formula	space group	case	functional	longitudinal speed of sound in a polycrystal [km/s]	transverse speed of sound in a polycrystal [km/s]	elastic Debye temperature [K]	experimental value
B1 lead selenide	-	-	PET-MAD-S 1.6 (machine-learned potential)	3.094	1.655	178.0	longitudinal speed of sound = 3220 m/s (NaCl type), transverse speed of sound = 1760 m/s (NaCl type), Debye temperature = 144 K
Rb2PtH6	Fm-3m	on the lattice of Cs2PtH6	MACE-MPA-0 (machine-learned potential)	2.157	1.233	150.2	-
CsCl-type ruthenium aluminide	-	-	MACE-MPA-0 (machine-learned potential)	6.707	3.931	543.3	-
Ga3YN4	P-43m	-	GFN1-xTB (tight binding)	4.364	2.148	317.6	-
half-Heusler PtScSb	F-43m	-	PET-OMat-S (machine-learned potential)	4.387	2.367	281.8	-
cubic HfMg4N4	P-43m	-	PET-OMAD-S (machine-learned potential)	6.961	3.887	547.9	-
SrB6	Pm-3m	-	GGA-PBE	9.283	5.685	851.4	Debye temperature = 889 K
AuCu3-type lanthanum tristannide	-	-	GGA-PBE	3.509	1.924	210.3	Debye temperature = 205 K (calorimetric, experimental value quoted from Bucher et al.)
TiSiO4	F-43m	-	MACE-MPA-0+D3(BJ) (machine-learned potential)	8.686	3.728	456.7	-
ZrC	Fm-3m	on the lattice of NbC	MACE-MPA-0 (machine-learned potential)	9.472	5.268	775.9	unstrained ZrC (NaCl type, Fm-3m): Debye temperature = 690 K (from elastic constants)
Ca4Te3Se	Pm-3m	-	SevenNet-0 (machine-learned potential)	4.194	2.308	242.7	-
2H-SiGe	-	-	GFN1-xTB (tight binding)	5.910	3.235	376.7	-
NaCl-type tin monosulfide	-	-	WC	4.563	2.547	293.6	SnS (Pnma): longitudinal speed of sound = 3715 m/s, or 3.715 km/s (ultrasonic pulse echo), transverse speed of sound = 1701 m/s (ultrasonic pulse echo); SnS (phase not stated): Debye temperature = 270 K (80 K)
zinc-blende ZnTe	-	-	PET-OMAD-S (machine-learned potential)	3.743	2.020	221.0	longitudinal speed of sound = 3.8 km/s (298 K), Debye temperature = 223 K
cubic HfO2	Fm-3m	-	SevenNet-0 (machine-learned potential)	5.958	3.143	472.0	HfO2 (P21/c): Debye temperature = 484 K (polycrystal, from elastic constants, from sonic-resonance elastic moduli)
cubic BaSnO3	Pm-3m	-	DFT-LDA	6.425	3.760	517.7	longitudinal speed of sound = 6373 m/s (cubic, ceramic, about 95% dense, ultrasonic pulse-echo), transverse speed of sound = 3333 m/s, or 3.333 km/s (cubic, single crystal, 298 K, flux-grown), Debye temperature = 522 K (cubic, ceramic, from elastic constants, about 95% dense, ultrasonic pulse-echo)
fluorite-type In2Pt	-	-	PET-MAD-S 1.6 (machine-learned potential)	3.313	1.433	172.2	-
pyrochlore lutetium stannate	-	-	MACE-MPA-0 (machine-learned potential)	6.434	3.562	508.6	-
Pt	Fm-3m	-	PET-MAD-S 1.6 (machine-learned potential)	3.473	1.175	159.8	longitudinal speed of sound = 4.075 km/s (298 K), transverse speed of sound = 1730 m/s (293 K), Debye temperature = 225 K
MgZnGa4O8	F-43m	-	SevenNet-l3i5 (machine-learned potential)	6.884	3.600	542.4	-
CaLaMn2O6	Fm-3m	-	MACE-MPA-0 (machine-learned potential)	7.472	4.159	608.2	-
Mo4AlSe8	F-43m	-	MACE-MPA-0 (machine-learned potential)	4.529	2.387	288.8	-
Ba2TiReO6	Fm-3m	-	MACE-MPA-0 (machine-learned potential)	5.958	3.204	447.6	-
cubic Pd2SbHg	Fm-3m	-	SevenNet-l3i5 (machine-learned potential)	3.292	0.969	123.3	-
B2 MnNi	-	-	MACE-MPA-0 (machine-learned potential)	5.774	3.002	429.5	MnNi (L1_0, P4/mmm): Debye temperature = 422 K (calorimetric, low-temperature specific heat)
B2 InRh	-	-	SevenNet-0 (machine-learned potential)	4.436	1.900	248.4	-
orthorhombic Al4P3As	Amm2	-	r²SCAN	7.518	4.291	513.7	-
rock-salt ScN	Fm-3m	-	PET-MAD-S 1.6 (machine-learned potential)	9.934	6.263	916.5	Debye temperature = 721 K
tetragonal NiPtCo2	P4/mmm	-	GGA-PBEsol	5.540	3.048	445.5	-
zinc-blende aluminum phosphide	-	at the lattice parameters of GaP	SevenNet-0 (machine-learned potential)	7.417	3.667	445.1	unstrained AlP (F-43m): Debye temperature = 687 K (300 K)
Ba2ZrNbO6	Fm-3m	-	MACE-MPA-0 (machine-learned potential)	6.361	3.491	471.2	-
cubic NiVSi	F-43m	-	SevenNet-0 (machine-learned potential)	6.313	2.651	374.1	-